Computed values

A neutral Ni-on-Co antisite in MnCoNi6 [P4/mmm] (32-atom cell) was studied in PBE, where its density of states within about 0.4 eV of the Fermi level equals 1.217 states/eV per atom, its spin polarisation near the Fermi level equals -48.60 %, its net spin moment of the cell equals 35.15 μB and its largest spin moment on one atom equals 3.294 μB.

Within PET-OMAD-S (machine-learned potential), a neutral Si-on-W antisite defect in Ti3WSi4 [Pmm2] (32-atom supercell, elemental reference states) is found to have a formation energy of 0.4 eV.

Within HSEsol, a freestanding sheet of GaAlPBr (remark: doubtful: it includes the strain energy of another functional's geometry) is found to have an energy of mixing from Al2PBr and Ga2PBr as such sheets of 13.96 meV/atom.

Within rev-vdW-DF2, GeBi2Se4 [R3m] is found to have a volume of 27 Å³ per atom.

Au-site Zn in CuAu2 [P-3m1] (1 out of 18) was studied in PBEsol, where its density of states within about 0.4 eV of the Fermi level equals 0.293 states/eV per atom.

N-site C (site 1 of 2) in β-Si3N4 [P63/m] (1 out of 24) was studied in PBE, where its net spin moment of the cell equals 1 μB and its largest spin moment on one atom equals 0.776 μB.

NbTa5C3N3 [Imm2] was studied in TPSS, where its density of states within about 0.4 eV of the Fermi level equals 0.322 states/eV per atom.

The (11-20) surface of CoAg [R-3m] (8.1 Å film) was studied in PET-OMat-S (machine-learned potential), where its surface energy equals 1.0 J/m².

The (110) surface of MoGeSi [I4mm] (11.6 Å film) was studied in PBEsol (remark: doubtful: it includes the strain energy of another functional's geometry), where its surface energy equals 2.2 J/m².

Al3Ni2 [R-3m] was studied in PBE, where its density of states within about 0.2 eV of the Fermi level equals 0.385 states/eV per atom.

Within PBEsol, the (010) surface of TiSi [Cmmm] (10.3 Å film) is found to have a density of states within about 0.2 eV of the Fermi level of 0.718 states/eV per atom.

Within PBE+D2, a freestanding sheet of MoSeTe [P-3m1] (2 ML) is found to have a calculated smallest direct gap of 1.299 eV.

Within PW91, a neutral Zn vacancy defect in zincblende ZnS (32-atom supercell) (remark: doubtful: the moment doesn't fit the electron count, so bands are partly filled on this k-mesh) is found to have a calculated widest gap near the Fermi level of 2.263 eV and a calculated gap between filled and empty levels of 0.000 eV. Experimentally, undoped ZnS (cubic, F-43m) has a band gap of 3.68 eV (298 K).

Within r2SCAN+rVV10, a freestanding sheet of PtHfS4 [P2/m] (number of layers: 1) (remark: doubtful: the cell's symmetry or starting geometry may have kept it from a lower structure) is found to have an ionization potential of 6.4 eV.

A neutral Si vacancy defect (site 4 of 4) in GeSi4C [Imm2] (30-atom supercell) was studied in LDA, where its largest shift of a host atom equals 0.559 Å.

Within LDA, Sn2Rb2O3 [R-3m] is found to have a volume of 22 Å³ per atom. In experiments on it, the volume is 23.07 Å³/atom (diffraction).

A neutral Sn vacancy defect (next to 2 S and 4 Se) in a sheet of SnSSe (27-atom supercell) was studied in HSE06 (remark: doubtful), where its ionization potential equals 6.4 eV.

Within r²SCAN, GaInHgTe4 [I-4] is found to have a density of 6.225 g/cm³, a mean distance to the nearest neighbour of 2.703 Å, a lattice constant a of 6.138 Å, a lattice constant c of 12.68 Å, a mean distance from In to its 4 nearest neighbours of 2.830 Å and a mean distance from Ga to its 4 nearest neighbours of 2.649 Å.

Within LDA, Mg3H2Cl4 [I4/mmm] (remark: doubtful: it includes the strain energy of another functional's geometry) is found to have a formation energy of -1.3 eV per atom.

Within PBE+D3, Rb2ClF [P4/mmm] is found to have a calculated band gap of 4.7 eV.

Within LDA, the (11-20) surface of In2Al3P4As [R3m] (8.0 Å film) (remark: doubtful: it includes the strain energy of another functional's geometry) is found to have a surface energy of 0.9 J/m².

A neutral Ge-on-Si antisite defect in ordered HfVGe0.5Si0.5 [P4mm] (24-atom supercell) was studied in PBEsol, where its density of states within about 0.4 eV of the Fermi level equals 0.460 states/eV per atom.

Within WC, Ti5ZrO6 [P-6] (remark: doubtful: it includes the strain energy of another functional's geometry) is found to have an energy of mixing from TiO and ZrO in the P-62m structure of 21.88 meV/atom.

Within BLYP, Mg7CaO2F12 [Pm] (remark: doubtful: it includes the strain energy of another functional's geometry) is found to have a formation energy of -3.5 eV per atom.